We ran HISS on hexagonal H1 Lu1 Te1(11-20) surface (P-6m2, No. 187) (7.7 Å thick) and found that its ionization potential (IP) is 5.69 eV.

We ran SevenNet-l3i5 (machine-learned potential) on orthorhombic S2 Sn1 Sr1 (Pmn2$_1$, No. 31) and found that its average volume per atom is 27.1 Å³ per atom.

We ran r²SCAN+SOC on cubic Br6 Rb2 W1(111) surface (Fm-3m, No. 225) (6.0 Å thick) (remark: doubtful: it includes the strain energy of another functional's geometry) and found that its surface energy is 0.09 J/m2.

When Ga2Al2BAs5 (R3m) is calculated with hybrid DFT (HSE06), the computed widest DOS gap near the Fermi level E$_F$ is 0.896 eV and the computed electronic gap between occupied and empty levels is 0.896 eV.

We ran DFT (r2SCAN) on a neutral vacancy on the Ga sublattice (V$_{Ga}$) in a sheet of Ga1 Se1 (periodic cell with 36 atoms) and found that its work function is 5.85 eV.

We ran DFT (r2SCAN) on the (11-20) surface of GaAl3PSb3 (R3m) (4.2 Å film) and found that its average nearest-neighbor distance is 2.493 angstrom, its slab thickness d between the centres of the outermost atoms is 2.869 angstrom and its shortest nearest-neighbor distance is 2.287 angstrom.

We ran HISS on substitutional Al on the Ta site (Al$_{Ta}$) in L12 TaCo$_3$ (1/8 substitution) and found that its density of electronic states g(E) within roughly 0.4 eV on either side of the Fermi level is 0.231 states/eV per atom.

We ran r²SCAN+rVV10 on orthorhombic In2 Ni1(010) surface (Fddd, No. 70) (11.7 Å thick) and found that its surface energy is 1.03 J/m2.

When monoclinic Mo1 Nb1 Se4 (C2/m, No. 12) is calculated with rev-vdW-DF2, the formation energy per atom is -0.77 eV/atom.

We ran DFT-PBEsol on monoclinic Be2 Cd1 P8 Si4 Zn1 (C2, No. 5) and found that its density of electronic states g(E) within roughly 0.4 eV on either side of the Fermi level is 0.118 states/eV per atom and its formation energy referenced to the Ama2 phases of BeZnSi$_2$P$_4$ and BeCdSi$_2$P$_4$ is -0.069 meV/atom.

We ran DD-RSH-CAM on Br substituting for P in chalcopyrite CdGeP2 (I-42d) (1 in 16) and found that its computed widest DOS gap near the Fermi level E$_F$ is 0.902 eV and its computed electronic gap between occupied and empty levels is 0.902 eV. When undoped CdGeP2 (I-42d) is measured, the band gap is 1.72 eV.

When Ga substituting for Zn (site 1 of 3) in CdHg2Zn3S6 (P3m1) (1 in 12) is calculated with DFT-PBEsol, the computed widest DOS gap near the Fermi level E$_F$ is 0.210 eV and the computed electronic gap between occupied and empty levels is 0.000 eV.

We ran hybrid DFT (HSE06) on a neutral vacancy on the Te sublattice (V$_{Te}$) in monoclinic Se1 Sn1 Te1 Zn1 (Cm, No. 8) (36-atom cell, μ$_i$ = μ$_i$(pure element)) (remark: doubtful: it includes the strain energy of another functional's geometry) and found that its formation enthalpy is 1.24 eV.

When substitutional Se on the O site (Se$_{O}$) (4-fold site) in CaGeO$_3$ perovskite (Pnma, No. 62) (1/24 substitution) is calculated with hybrid DFT (HSE06), the substitution energy E$_{sub}$ is 6.21 eV.

We ran HISS+SOC on orthorhombic Cr1 Ta5(010) surface (Cmmm, No. 65) (13.6 Å thick) and found that its work function is 5.01 eV.

We ran DFT-PBEsol on substitutional Pb on the Ga site (Pb$_{Ga}$) (next to 1 In, 2 S and 1 Se) in a sheet of Ga3 In3 S1 Se5 (1/9 substitution) and found that its work function is 4.95 eV.